DFT results

Ba3ZrSn2O9 in P-3m1 / MACE-MPA-0 (machine-learned potential) / second-order elastic constant C44 84.00 GPa
indium silver oxide (InAgO) in P4/mmm, #123 / MACE-MPA-0 (machine-learned potential) / second-order elastic constant C44 1.28 GPa / Poisson's ratio ν_H in the Hill approximation 0.461
Pd2InSb in P4/mmm / PET-OMat-S (machine-learned potential) / second-order elastic constant C44 23.03 GPa / Poisson's ratio ν_H in the Hill approximation 0.438 / longitudinal sound speed in the polycrystalline material 3.520 km s⁻¹ / transverse sound velocity v_t of the polycrystalline aggregate 1.169 km s⁻¹ / Θ_D (elastic) 148.6 K
calcium magnesium oxide (Ca3MgO4) in P4/mmm, #123 / SevenNet-0 (machine-learned potential) / second-order elastic constant C44 72.15 GPa / Poisson's ratio ν_H in the Hill approximation 0.234 / longitudinal sound speed in the polycrystalline material 7.830 km s⁻¹ / transverse sound velocity v_t of the polycrystalline aggregate 4.615 km s⁻¹ / Θ_D (elastic) 644.6 K
KTi2CP in P4mm / PBEsol / second-order elastic constant C44 1.36 GPa
2H-SiGe / GFN1-xTB (tight binding) / second-order elastic constant C44 29.74 GPa / Poisson's ratio ν_H in the Hill approximation 0.285 / empirical-model Hv 5.751 GPa / longitudinal sound speed in the polycrystalline material 5.919 km s⁻¹ / transverse sound velocity v_t of the polycrystalline aggregate 3.248 km s⁻¹ / Θ_D (elastic) 378.2 K
zinc tin oxide (ZnSnO3) in R32, #155 / SevenNet-l3i5 (machine-learned potential) / second-order elastic constant C44 45.04 GPa / Poisson's ratio ν_H in the Hill approximation 0.355 / longitudinal sound speed in the polycrystalline material 5.776 km s⁻¹ / transverse sound velocity v_t of the polycrystalline aggregate 2.740 km s⁻¹ / Θ_D (elastic) 401.9 K
strontium niobium tin oxide (Sr2NbSnO6) in P4/mmm, #123 / SevenNet-l3i5 (machine-learned potential) / second-order elastic constant C44 55.62 GPa / Poisson's ratio ν_H in the Hill approximation 0.289 / longitudinal sound speed in the polycrystalline material 6.515 km s⁻¹ / transverse sound velocity v_t of the polycrystalline aggregate 3.551 km s⁻¹ / Θ_D (elastic) 490.3 K
indium nitride (InN), at 3 GPa / r2SCAN / second-order elastic constant C44 49.94 GPa [lab value: InN (P63mc): C44 = 55 GPa (film, grazing-incidence inelastic x-ray scattering)]
yttrium indium nitride (YInN2) in R-3m, #166 / PET-OMAD-S+D3(BJ) (machine-learned potential) / second-order elastic constant C44 83.85 GPa
intermetallic TiCuAl in P3m1, #156 / r2SCAN / second-order elastic constant C44 47.25 GPa / Poisson's ratio ν_H in the Hill approximation 0.302 / longitudinal sound speed in the polycrystalline material 5.946 km s⁻¹ / transverse sound velocity v_t of the polycrystalline aggregate 3.165 km s⁻¹ / Θ_D (elastic) 430.3 K
PtCoPd in I4mm / MACE-MPA-0 (machine-learned potential) / second-order elastic constant C44 112.4 GPa / Poisson's ratio ν_H in the Hill approximation 0.315 / longitudinal sound speed in the polycrystalline material 4.815 km s⁻¹ / transverse sound velocity v_t of the polycrystalline aggregate 2.500 km s⁻¹ / Θ_D (elastic) 344.1 K
iron manganese carbide (FeMn7C2) in P4/mmm, #123 / MACE-MPA-0 (machine-learned potential) / second-order elastic constant C44 72.74 GPa
cubic VN / PBE / second-order elastic constant C44 124.2 GPa / Poisson's ratio ν_H in the Hill approximation 0.286 / longitudinal sound speed in the polycrystalline material 9.225 km s⁻¹ / transverse sound velocity v_t of the polycrystalline aggregate 5.052 km s⁻¹ / Θ_D (elastic) 813.1 K [lab value: Debye temperature = 527 K (NaCl type, 298 K, diffraction, X-ray Debye-Waller factors); VN (Fm-3m): C44 = 133 GPa (film, line-focus acoustic microscopy), Poisson's ratio = 0.256 (film, VRH average of measured elastic constants)]
Hf2NbO6 in P-3m1 / MACE-MPA-0 (machine-learned potential) / second-order elastic constant C44 166.7 GPa / Poisson's ratio ν_H in the Hill approximation 0.334 / longitudinal sound speed in the polycrystalline material 6.602 km s⁻¹ / transverse sound velocity v_t of the polycrystalline aggregate 3.293 km s⁻¹ / Θ_D (elastic) 497.7 K
intermetallic Mn2CoFe in P4/mmm, #123 / MEAM (force field) / second-order elastic constant C44 97.06 GPa / Poisson's ratio ν_H in the Hill approximation 0.355
Cd in I4/mmm, #139 / revPBE / second-order elastic constant C44 25.04 GPa
GeSi7C7Sn in P3m1, #156 / GFN1-xTB (tight binding) / second-order elastic constant C44 65.97 GPa / Poisson's ratio ν_H in the Hill approximation 0.271 / empirical-model Hv 14.11 GPa / longitudinal sound speed in the polycrystalline material 8.746 km s⁻¹ / transverse sound velocity v_t of the polycrystalline aggregate 4.904 km s⁻¹ / Θ_D (elastic) 698.1 K
MoTaSi2 in R-3m / PET-MAD-S 1.6 (machine-learned potential) / second-order elastic constant C44 117.7 GPa / Poisson's ratio ν_H in the Hill approximation 0.328 / longitudinal sound speed in the polycrystalline material 5.332 km s⁻¹ / transverse sound velocity v_t of the polycrystalline aggregate 2.695 km s⁻¹ / Θ_D (elastic) 355.8 K
zinc selenide (ZnSe) in I-4m2, #119, in the MnSe lattice / PBE / second-order elastic constant C44 35.93 GPa / Poisson's ratio ν_H in the Hill approximation 0.264 / longitudinal sound speed in the polycrystalline material 4.129 km s⁻¹ / transverse sound velocity v_t of the polycrystalline aggregate 2.338 km s⁻¹ / Θ_D (elastic) 266.7 K [lab value: unstrained ZnSe (F-43m): Poisson's ratio = 0.29, longitudinal speed of sound = 4.37 km/s, transverse speed of sound = 2.46 km/s; unstrained ZnSe (zincblende, F-43m): Debye temperature = 271 K (calorimetric, low-temperature limit)]
copper zinc tin sulfide (Cu2ZnSnS4) in I-42m, #121 / vdW-DF-cx / second-order elastic constant C44 39.66 GPa
CoPtAl2 in P4/mmm / SevenNet-0 (machine-learned potential) / second-order elastic constant C44 61.25 GPa / Poisson's ratio ν_H in the Hill approximation 0.401 / longitudinal sound speed in the polycrystalline material 4.710 km s⁻¹ / transverse sound velocity v_t of the polycrystalline aggregate 1.912 km s⁻¹ / Θ_D (elastic) 273.3 K
gallium antimonide (GaSb) in P6_3mc, #186, in the InSb lattice / PET-OMat-S (machine-learned potential) / second-order elastic constant C44 19.34 GPa / Poisson's ratio ν_H in the Hill approximation 0.057 / longitudinal sound speed in the polycrystalline material 3.228 km s⁻¹ / transverse sound velocity v_t of the polycrystalline aggregate 2.213 km s⁻¹ / Θ_D (elastic) 216.3 K [lab value: unstrained GaSb (F-43m): Poisson's ratio = 0.248 (isotropic average of measured elastic constants), longitudinal speed of sound = 4.26 km/s (298 K), transverse speed of sound = 2.52 km/s, Debye temperature = 266 K (referred to 0 K)]
Ni3Ag4 in I4/mmm / EAM (force field) / second-order elastic constant C44 59.54 GPa / Poisson's ratio ν_H in the Hill approximation 0.350 / longitudinal sound speed in the polycrystalline material 4.086 km s⁻¹ / transverse sound velocity v_t of the polycrystalline aggregate 1.964 km s⁻¹ / Θ_D (elastic) 267.2 K
barium iron zirconium oxide (BaFe2ZrO6) in P4/mmm, #123 / PET-OMat-S (machine-learned potential) / second-order elastic constant C44 31.25 GPa / Poisson's ratio ν_H in the Hill approximation 0.335 / longitudinal sound speed in the polycrystalline material 6.053 km s⁻¹ / transverse sound velocity v_t of the polycrystalline aggregate 3.015 km s⁻¹ / Θ_D (elastic) 438.9 K
Bi3InSe3Te3 in R3m, #160 / PET-OMat-S+D3(BJ) (machine-learned potential) / second-order elastic constant C44 9.53 GPa / Poisson's ratio ν_H in the Hill approximation 0.350
stishovite (SiO2) in P42/mnm / CHGNet 0.3.0 (machine-learned potential) / second-order elastic constant C44 195.7 GPa / Poisson's ratio ν_H in the Hill approximation 0.214 / longitudinal sound speed in the polycrystalline material 9.902 km s⁻¹ / transverse sound velocity v_t of the polycrystalline aggregate 5.972 km s⁻¹ / Θ_D (elastic) 981.4 K [lab value: C44 = 252 GPa (stishovite (rutile structure), 298 K), Poisson's ratio = 0.204 (ultrasonic sound velocities), longitudinal speed of sound = 11.771 km/s (stishovite, single crystal, 298 K, Hill average from single-crystal constants, Brillouin scattering), transverse speed of sound = 7.16 km/s (stishovite, 300 K), Debye temperature = 1217 K (stishovite, 298 K, from elastic constants, from room-temperature elastic moduli)]
Al3P2As in I-4m2, #119, in the Ga3P2As lattice / GFN1-xTB (tight binding) / second-order elastic constant C44 38.94 GPa / Poisson's ratio ν_H in the Hill approximation 0.239 / longitudinal sound speed in the polycrystalline material 5.889 km s⁻¹ / transverse sound velocity v_t of the polycrystalline aggregate 3.448 km s⁻¹ / Θ_D (elastic) 400.6 K
zinc thallium gallium oxide (ZnTlGaO4) in R3m, #160, in the ZnTlAlO4 lattice / SevenNet-l3i5+D3(BJ) (machine-learned potential) / second-order elastic constant C44 35.78 GPa / Poisson's ratio ν_H in the Hill approximation 0.400 / longitudinal sound speed in the polycrystalline material 5.381 km s⁻¹ / transverse sound velocity v_t of the polycrystalline aggregate 2.193 km s⁻¹ / Θ_D (elastic) 322.7 K
intermetallic TiMoNb2Co8 in P3m1, #156 / SevenNet-0 (machine-learned potential) / second-order elastic constant C44 35.01 GPa / Poisson's ratio ν_H in the Hill approximation 0.393 / longitudinal sound speed in the polycrystalline material 5.568 km s⁻¹ / transverse sound velocity v_t of the polycrystalline aggregate 2.337 km s⁻¹ / Θ_D (elastic) 339.2 K
BiSbSeTe2 in R3m, #160 / PET-MAD-S 1.6+D3(BJ) (machine-learned potential) / second-order elastic constant C44 20.73 GPa / Poisson's ratio ν_H in the Hill approximation 0.250
La6AlSb in P4/mmm / PET-OMat-S (machine-learned potential) / second-order elastic constant C44 28.44 GPa